crystal	symmetry	method	result	measured
chalcopyrite NaPN2	I-42d	Boltzmann equation in r2SCAN	orientation-averaged phonon thermal conductivity at 300 K from r²SCAN Boltzmann transport calculations 17.76 W m-1 K-1	-
LaAl2Si2	P-3m1	GGA-PBEsol	minimum eigenvalue of the electron-phonon resistivity tensor ρ_e-ph at 300 K 14.06 uOhm cm; electrical resistivity anisotropy ratio (max/min) 4.70; ρ_ph(77 K) from Ziman's resistivity formula 2.57 uOhm cm; phonon-limited TCR at 300 K 0.38 % per K; Drude relaxation time at 300 K 13.5 fs; unscreened plasma energy ħω_p calculated with the PBEsol functional 4.37 eV	-
tetragonal SrNbO3	-	r²SCAN	volume per atom 13.1 Å³/atom	SrNbO3 (Pnma): volume = 13.07 Å³/atom (diffraction)
PSBr	Ama2	optB86b-vdW	ΔH_f -0.22 eV atom⁻¹	-
RbBeP	P63/mmc	r2SCAN+rVV10	ΔH_f -0.51 eV atom⁻¹	-
Li3CuCl4	I4/mmm	HSE06	calculated minimum vertical gap between the valence and conduction bands 4.76 eV	-
Th2Sn	I4/mcm	r²SCAN	volume per atom 31.3 Å³/atom	-
LuAlF6	Pn-3	r²SCAN	ion-clamped dielectric constant 1.95; lowest zone-centre optical mode frequency 53 cm-1; highest phonon frequency at Γ with the non-analytical term correction 712 cm-1	-
LaGeSi	I-4m2	r²SCAN	volume per atom 23.0 Å³/atom	-
PbPdS	P213	r2SCAN+rVV10	volume per atom 20.4 Å³/atom	-
CdSnTeO6	P312	HSE06	volume per atom 12.9 Å³/atom	-
1T-TiTe2	P-3m1	r2SCAN+rVV10	α_sol (flat surface) 55 %; −Re(ε)/Im(ε) at a wavelength of 633 nm 0.00; reflectivity at 633 nm 33 %	-
YHS	P-6m2	r2SCAN+D4	ΔH_f -1.82 eV atom⁻¹	-
NaMgCoH6	P3m1	r²SCAN	crystal density 1.64 g/cm³; E_coh 2.60 eV atom⁻¹	-
ordered PbBr0.5Cl1.5	Pmn21	DD-r2SCANH with spin-orbit coupling	excess of the smallest direct bandgap over the fundamental bandgap at the DD-r2SCANH level 0.24 eV	-
Rb2Te	P63/mmc	r2SCAN+rVV10	ΔH_f -1.19 eV atom⁻¹	-
EuGdAlO4	I4mm	r²SCAN	ΔH_f -3.42 eV atom⁻¹	-
TiTaRu2	Fm-3m	linear response in r2SCAN	electron-phonon coupling constant λ 0.78	-
chalcopyrite CuBSe2	-	HSE06	calculated minimum vertical gap between the valence and conduction bands 2.38 eV; crystal density 5.68 g/cm³	-
β-lithium thiophosphate	-	r²SCAN	volume per atom 20.4 Å³/atom	-
NpTc3C	Pm-3m	r2SCAN, from the optical spectrum	Drude plasma frequency 5.36 eV	-
Tc2RuC	P63/mmc	r²SCAN	crystal density 10.76 g/cm³; E_coh 6.58 eV atom⁻¹; N(E_F) 0.817 per eV per atom	-
wurtzite-derived Zn3MoN4	-	r²SCAN	crystal density 5.95 g/cm³; energy above the convex hull of competing phases -129 meV/atom	-
LiGd2S3	C2/c	time-dependent LDA	energy loss at the strongest EEL peak by time-dependent density functional theory 17.1 eV	-
Cs2Pd3Se4	Fmmm	r2SCAN+rVV10	crystal density 5.89 g/cm³; energy above the convex hull of competing phases -77 meV/atom; E_coh 3.71 eV atom⁻¹	-
Ca3CuCd5	P-3m1	GGA-PBEsol	volume per atom 22.9 Å³/atom	-
Rb2CaSnO4	P21/m	DD-r2SCANH with spin-orbit coupling	calculated energy gap 6.11 eV	-
ReO3-type calcium hexafluorozirconate	-	r²SCAN	crystal density 2.62 g/cm³; energy above the convex hull of competing phases 33 meV/atom; E_coh 5.74 eV atom⁻¹	-
Dion–Jacobson rubidium lanthanum tantalate	-	HSE06	calculated energy gap 3.86 eV	band gap = 3.88 eV (powder, diffuse reflectance)
spinel cadmium gallate	-	HSE06	volume per atom 11.4 Å³/atom	-
manganese(II) bromide	P-3m1	r2SCAN+U	volume per atom 28.5 Å³/atom	-
RaBe2Cl6	P1	LDA	TDDFT absorption depth at 30.4 nm 187.8 nm; TDDFT absorption depth at 58.4 nm 8.8 nm; 30.4 nm reflectivity calculated with time-dependent DFT 0.40 %; 58.4 nm reflectivity calculated with time-dependent DFT 14.6 %; absorption length ratio L_abs(30.4 nm)/L_abs(58.4 nm) 21.3	-